Computed values

Formula, Space group, Case, Method, Remark, Result, expt.
ordered Sn0.5Si0.5C, No. 156, -, PBE, -, volume 13.4 Å³/atom, -
Au3Ni5, No. 139, (110) plane strained biaxially by -3%, PBEsol, -, net moment 0.31 μB/atom, -
ordered In0.5Ga0.5Te, No. 23, (010) plane strained biaxially by +1%, PBE, -, volume 31.3 Å³/atom, -
CrCl3, -, two-dimensional structure, PBE, -, calculated band gap 1.77 eV, -
rock-salt HgS, Fm-3m, on the lattice of CdS, PBEsol+SOC, -, calculated band gap 0.00 eV, "unstrained HgS (red HgS, P3121): band gap 2.1 eV"
Zn2GaSc3O8, R-3m, -, WC, -, volume 11.5 Å³/atom, -
Ta2KNaO6, No. 146, under 2 GPa pressure, HSE06@PBE, -, calculated smallest direct gap 4.138 eV, -
SnHf2Ba3O9, No. 164, -, MACE-MPA-0 (machine-learned potential), -, shear modulus (Hill average) 91.27 GPa; Young's modulus (Hill average) 227.5 GPa; elastic constant C11 270.8 GPa; elastic constant C12 88.43 GPa; elastic constant C13 89.74 GPa; elastic constant C33 268.5 GPa, -
PbF2, Fm-3m, "+3% biaxial strain in the (111) plane, other dimensions held", PBEsol, -, "energy relative to the unstrained cell 14.41 meV/atom; mean in-plane stress, positive in tension 4.310 GPa", -
ordered Mg0.25Zn0.75O, No. 156, -, PBEsol, -, energy of formation -1.80 eV/atom, -
CsKY2Cd2N4, I-42m, -0.8% biaxial strain in the (001) plane, PET-MAD-S 1.6 (machine-learned potential), -, "energy relative to the unstrained cell 1.454 meV/atom; mean in-plane stress, positive in tension -1.212 GPa", -
MoWS2Se2, -, "two-dimensional structure, under an in-plane biaxial strain of +1.5%", HSE06@PBE, -, electron affinity 3.82 eV, -
Ag3Li, No. 194, "(0001)-plane biaxial strain: +3%, cell clamped out of plane", PBE+D3(BJ)-ATM, -, "density of states at the Fermi level 0.313 states/eV per atom; energy relative to the unstrained cell 15.21 meV/atom; mean in-plane stress, positive in tension 4.639 GPa", -
Mg2PtO4, Imma, -2.25% uniaxial strain along [001], LDA, -, lattice constant a 5.921 Å; lattice constant b 6.144 Å; lattice constant c 8.229 Å; density 6.828 g/cm³; mean distance to the nearest neighbour 1.980 Å; shortest distance from O to its first shell of neighbours 1.928 Å, -
MgZnSSe, P3m1, -1.2% biaxial strain in the (0001) plane, PBEsol, -, static permittivity 8.2, -
Ga2S2Te, I4/mmm, -, PBEsol, doubtful, density 5.737 g/cm³, -
CuBiTe2, Pnma, -, PBEsol, -, energy of formation -0.09 eV/atom, "CuBiTe2 (phase not stated): formation enthalpy -61.3 kJ/mol (298 K, EMF)"
HfWN2, P-6, -, r2SCAN, doubtful: it includes the strain energy of another functional's geometry, energy of formation -1.19 eV/atom, -
PtCo3GeSi3, Pm, -, PBEsol, -, density of states at the Fermi level 0.326 states/eV per atom, -
fluorite-type Ga2Au, -, -, LDA, -, bulk modulus 96 GPa, -
ZrPI, -, "sheet, +2% biaxial strain in its plane", LDA, doubtful, electron affinity 4.94 eV, -
InTe, -, "two-dimensional structure, under an in-plane biaxial strain of +2%", PBE, -, electron affinity 4.32 eV, -
ordered Sn0.5Ge0.5S, No. 123, -, LDA, -, volume 21.1 Å³/atom, -
hcp Mg, -, -, r2SCAN, -, lowest optical phonon at the zone centre (negative if imaginary) 137.1 cm⁻¹, -
AlGa2In2N5, No. 44, (001) plane strained biaxially by -1%, PBEsol, -, mean electron mass 0.12 m_e, -
Nb, -, under 9 GPa pressure, EAM (force field), -, volume 17.2 Å³/atom, Nb (Im-3m) at ambient pressure: volume 18.07 Å³/atom (diffraction)
B5AlSb6, No. 8, -, HSE06@PBE, -, calculated smallest direct gap 1.018 eV, -
rutile VO2, -, +1% [100] uniaxial strain, PBEsol, -, lattice constant c 2.801 Å; density 4.760 g/cm³; mean distance to the nearest neighbour 1.905 Å; shortest distance from V to its first shell of neighbours 1.905 Å; longest distance from V to its first shell of neighbours 1.922 Å; mean transverse strain -0.402 %, "unstrained VO2 (C4 (rutile type), P42/mnm): density 4.65 g/cm³; unstrained VO2 (rutile R, P42/mnm): a = 4.55, c = 2.86 Å (high-temperature phase)"
Mg3ZnO4, Cmmm, -0.8% uniaxial strain along [010], PBEsol, without LO-TO splitting, top optical phonon 554 cm-1, -
NiZrSi2, No. 31, "(010)-plane biaxial strain: -1.5%, cell clamped out of plane", AM05, -, density of states within about 0.2 eV of the Fermi level 0.288 states/eV per atom, -
Mn4N, No. 215, -, PBEsol, doubtful, energy of formation 0.12 eV/atom, Mn4N (Pm-3m): formation enthalpy -128.53 kJ/mol (298 K)
HgCd5Se6, No. 156, -, Stillinger-Weber (force field), -, lowest optical phonon at the zone centre (negative if imaginary) 30.67 cm⁻¹, -